Calculated properties

- Zr2TeO6 [P21/c]: r2SCAN meta-GGA volume 12.8 Å³ per atom
- Mg₁₁As₄Se₅ [I-4m2, tetragonal]: r2SCAN meta-GGA volume 25.1 Å³ per atom
- SrB₅C₂N₂H₃ [Cmc2₁, orthorhombic]: HSE06 hybrid DFT volume 9.4 Å³ per atom
- SbO₂F [C2/c, monoclinic]: HSE06 hybrid DFT volume 12.8 Å³ per atom
- Cd₃GeTe₄ [P-43m, cubic]: r2SCAN meta-GGA volume 36.1 Å³ per atom
- ZrAs [R3m, rhombohedral]: DFT (PBEsol) volume 19.9 Å³ per atom [experiment: ZrAs (P63/mmc): volume = 20.16 Å³/atom (diffraction)]
- Sc₃C₂Cl [P6₃/mmc, hexagonal]: r2SCAN meta-GGA volume 15.0 Å³ per atom
- Sc₂TiO₅ [P2₁/m, monoclinic]: HSE06 hybrid DFT volume 12.4 Å³ per atom